Calculated properties

DFT-r2SCAN gives a (110)-oriented AlAs surface (16.1 Å film) a computed direct gap Eg,dir of 1.920 eV. In experiments on bulk AlAs (zincblende, F-43m), the smallest direct gap is 2.95 eV (300 K).

DFT (LDA) gives rhombohedral GaS [R3̄m] a computed direct gap Eg,dir of 1.170 eV. Measurements on GaS (3-layer polytype, R-3m) find a band gap of 2.55 eV (film, room-temperature photoluminescence).

DFT-HSE06 predicts that the (001) surface of PtSnS [P213] (9.2 Å film) has a computed direct gap Eg,dir of 1.229 eV.

DFT-PBE gives the (111) surface of CaCl2 [Fm-3m] (15.3 Å film) a computed direct gap Eg,dir of 5.037 eV. Measurements on bulk CaCl2 (Pnnm) find a band gap of 10.5 eV (single crystal, XPS and quantum yield).

HSE06@PBE gives a (110)-oriented rutile MgF₂ surface [P4₂/mnm] (13.1 Å film) a computed direct gap Eg,dir of 8.273 eV. Experimentally, bulk MgF2 (P42/mnm) has a band gap of 12.2 eV.

PBE0@PBE gives a (101̄0)-oriented trigonal GaAl₅N₆ surface [P31m] (4.7 Å film) a computed direct gap Eg,dir of 3.837 eV.

DFT-HSE06 predicts that the (0001) surface of corundum-type In2O3 [R-3c] (9.7 Å film) has a computed direct gap Eg,dir of 2.874 eV. Experimentally, bulk In2O3 (cubic, Ia-3) has a band gap of 2.8 eV.

DFT-PBEsol gives a (112̄0)-oriented trigonal CdHgSTe surface [P3m1] (6.6 Å film) a computed direct gap Eg,dir of 1.353 eV.